First-principles data

Cu$_{2}$ZnSiSTe$_{3}$ [#8] | PET-MAD-S 1.6 (machine-learned potential) | enthalpy of formation -0.33 eV/atom
L12 PtNi3 [Pm-3m] | SCAN | net magnetic moment μ 0.73 μB per atom [experimental value: saturation moment per atom = 0.415 μB (Cu3Au type, 0 K, ordered state)]
WZrTa$_{2}$Ge$_{2}$ [#107] | DFT-PBEsol (remark: without LO-TO splitting) | maximum zone-center phonon frequency (no LO-TO splitting) 281 cm⁻¹
Cu$_{2}$Al$_{3}$ [#164] | vdW-DF-cx | wavenumber of the lowest-lying optical phonon at the Brillouin zone centre (negative if imaginary) 132.8 cm⁻¹
SrAg4Sb2 [R-3m] | MACE-MPA-0 (machine-learned potential) (remark: without LO-TO splitting) | maximum zone-center phonon frequency (no LO-TO splitting) 125 cm⁻¹
AgSbSn [#38] | DFT (LDA) | D(E) averaged from about 0.2 eV below to about 0.2 eV above E$_{F}$ 0.399 states/eV per atom | mean Fermi speed 9.338 10⁵ m/s
TaSe$_{2}$ [#166] | optB88-vdW | wavenumber of the lowest-lying optical phonon at the Brillouin zone centre (negative if imaginary) 139.8 cm⁻¹
Sc$_{2}$S$_{3}$ [#167] | DFT-PBEsol (remark: without LO-TO splitting) | maximum zone-center phonon frequency (no LO-TO splitting) 344 cm⁻¹
NaInS2 [C2] | TASK | electron effective mass 0.33 m_e
HfNb3S6 [R-3] | DD-r2SCANH | theoretical band gap 1.10 eV
Ga2Al4P3As3 [Pmm2] | PET-OMAD-S+D3(BJ) (machine-learned potential) (remark: without LO-TO splitting) | maximum zone-center phonon frequency (no LO-TO splitting) 459 cm⁻¹
BeAg2TiS4 [I-42m], -3% uniaxial strain along [100] | WC | theoretical E$_{g}$^dir 1.104 eV
GaAsO$_{4}$ [#20] | DFT (LDA) (remark: doubtful: it includes the strain energy of another functional's geometry) | enthalpy of formation -1.75 eV/atom [experimental value: GaAsO4 (P3121): formation enthalpy = -1.739 eV/atom (298 K)]
In4NPSbAs [I-4] | PET-OMat-S (machine-learned potential) | bulk modulus B 58 GPa
MgInBr2Cl [P4/mmm] | SevenNet-0 (machine-learned potential) (remark: doubtful: the cell and its end members may not have kept one structure) | mixing energy relative to MgInCl$_{3}$ and MgInBr$_{3}$ in the Pm-3m structure -5.574 meV/atom
HfSnO$_{4}$ [#30] | DFT (r2SCAN) | atomic volume 12.1 Å3/atom
BaNi$_{2}$Cu$_{3}$ [#191] | DFT (r2SCAN) | a 5.236 Å | lattice parameter c 3.943 Å | calculated density 7.900 g/cm^3 | avg. NN distance r$_{NN}$ 2.574 Å
C49 TiSi2 [Cmcm] | r2SCAN+rVV10 | D(E) averaged from about 0.2 eV below to about 0.2 eV above E$_{F}$ 0.244 states/eV per atom
Co$_{2}$AuIn [#123] | DFT (LDA) | enthalpy of formation 0.13 eV/atom
W$_{3}$Mo$_{6}$Mn$_{2}$Cr [#44] | DFT (r2SCAN) | enthalpy of formation 0.18 eV/atom
TaPt$_{2}$ [#63] | DFT (r2SCAN) | a 8.435 Å | b-axis lattice constant 4.808 Å | lattice parameter c 4.767 Å | calculated density 19.62 g/cm^3 | avg. NN distance r$_{NN}$ 2.716 Å [experimental value: a = 8.403, b = 4.785, c = 4.744 Å (diffraction, on the paper's own axes)]
Mg2HgCd2S5 [I-4m2], at 1.5 GPa | DFT-PBEsol | theoretical band gap 1.17 eV
LaTi$_{2}$Ni [#123] | DFT (r2SCAN) | wavenumber of the lowest-lying optical phonon at the Brillouin zone centre (negative if imaginary) 68.48 cm⁻¹
Si3GeSn2 [P3m1] | DFT-PBEsol | atomic volume 25.1 Å3/atom
HfNiSn [#194] | DFT (r2SCAN) | D(E) averaged from about 0.2 eV below to about 0.2 eV above E$_{F}$ 0.818 states/eV per atom | isotropically averaged Drude plasma energy 4.614 eV | in-plane Drude plasma frequency 3.079 eV | bare c-axis plasma frequency ω$_{p}$,c 6.702 eV | (ρλ)_avg over directions 9.634 10⁻¹⁶ Ω m² | bulk resistivity × MFP, basal plane 26.38 10⁻¹⁶ Ω m²
IrCuAl2 [Cmme] | PET-OMAD-S (machine-learned potential) | enthalpy of formation -0.66 eV/atom
Mg$_{2}$BC$_{2}$ [#139] | rev-vdW-DF2 | enthalpy of formation 0.09 eV/atom
Cu3Au-type Pt$_{3}$Cd, lattice parameters set to Pt$_{3}$Ag values | DFT-PBEsol (remark: doubtful: differences from other cells or methods may come from unequal k-meshes, smearings or other settings) | wavenumber of the lowest-lying optical phonon at the Brillouin zone centre (negative if imaginary) 125.5 cm⁻¹
RbNaCdO$_{2}$ [#12] | hybrid DFT (HSE06) (remark: without LO-TO splitting) | maximum zone-center phonon frequency (no LO-TO splitting) 474 cm⁻¹
InCuSe2 [R-3m] | rev-vdW-DF2 (remark: without LO-TO splitting) | maximum zone-center phonon frequency (no LO-TO splitting) 296 cm⁻¹ [experimental value: InCuSe2 (I-42d): highest zone-centre phonon = 212 cm⁻¹ (unpolarised far-infrared reflectivity)]
In2Al5As5Bi2 [R3m] | HISS+SOC (remark: doubtful: the gap is so narrow that the bands may be crossed or inverted) | theoretical E$_{g}$^dir 0.118 eV
SrMgAgSn2 [I-4m2], +1.5% uniaxial strain along [001] | DFT-PBEsol | theoretical band gap 0.00 eV